| formula | symmetry | system | theory | result | experimental value |
|---|---|---|---|---|---|
| SrPtSi | P213 | - | r2SCAN, from the Fermi surface | average plasma frequency 2.78 eV | - |
| Mg2VN3 | Cmc21 | - | r2SCAN's bands fitted to HSE06's (with spin-orbit coupling) | band-gap energy of the bands employed, from HSE06 with spin-orbit coupling (SOC) 3.04 eV | - |
| CuAlTe2 | I-42d | - | AMSET without the carriers' screening of phonons (r2SCAN's bands fitted to HSE06's, with spin-orbit coupling) | AMSET-calculated electron mobility μe at 300 K 836 cm²/Vs; maximum n-type power factor at 300 K (AMSET) 33.8 μW/(cm K²); Seebeck coefficient calculated with AMSET at 300 K and an electron concentration of 10¹⁹ cm⁻³ -197 μV K⁻¹; maximum figure of merit zT under electron doping at 300 K using an assumed lattice thermal conductivity 0.39; AMSET electron mobility along the second-best axis at 300 K 808 cm²/Vs; inverse electron lifetime due to polar phonons in the impurity-free crystal at 300 K 9.0 per ps | - |
| Hf4AlP | P4/mcc | (332) surface | DFT-r2SCAN | E_vac − EF 4.07 eV | - |
| LaRhSbO6 | P312 | - | DFT-HSE06 | ω_max(Γ) in HSE06 without LO-TO splitting 691 cm-1; IR intensity of the strongest mode (HSE06) 3378 km/mol per formula unit; HSE06 total integrated infrared absorption intensity per unit volume 59.66 km/mol per Å³; HSE06 intensity of the strongest IR band as a share of the total IR intensity 46 %; HSE06 frequency of the most intense IR mode 488 cm-1 | - |
| Cu2NiO3 | Pmmn | (021) surface | r2SCAN+U | E_surf 0.93 J/m² | - |
| Y2InGe2 | P4/mbm | - | Meep, on r2SCAN | wire-grid extinction ratio (ER) at λ = 193 nm 14.9 dB; transmission of the wire grid at 193 nm 29 % | - |
| Sc5GeTe4 | I4/m | - | r2SCAN+rVV10 | ΔHf -1.29 eV/atom | - |
| YSnF7 | P21 | - | r2SCAN0 | volume 14.8 A^3/atom | volume 14.43 Å³/atom (293 K, diffraction) |
| LuNi4As2 | P42/mnm | (211) surface, no spin | DFT-r2SCAN | E_vac − EF 4.38 eV | - |
| Cs2Li2TiO4 | P-1 | - | Boltzmann transport at a constant relaxation time (r2SCAN's bands fitted to HSE06's, with spin-orbit coupling) | m*_cond (p = 10²¹ cm⁻³, T = 600 K) 8.38 m0; p-type Seebeck coefficient S (CRTA, p = 10²¹ cm⁻³, T = 600 K) 182 μV K⁻¹; best-to-worst-axis S²σ ratio at 600 K, at the electron concentration that maximises the best-axis S²σ 3.2; p-type PF_best/PF_worst at 600 K and the optimal doping for the best axis 3.2; Nv*K* (n-type, n = 10²¹ cm⁻³, T = 600 K) 0.4; p-type Fermi surface complexity factor Nv*K* (10²¹ cm⁻³, 600 K) 0.3 | - |
| MnFeCo2 | Fm-3m | - | DFT-r2SCAN | bulk modulus B 200 GPa | - |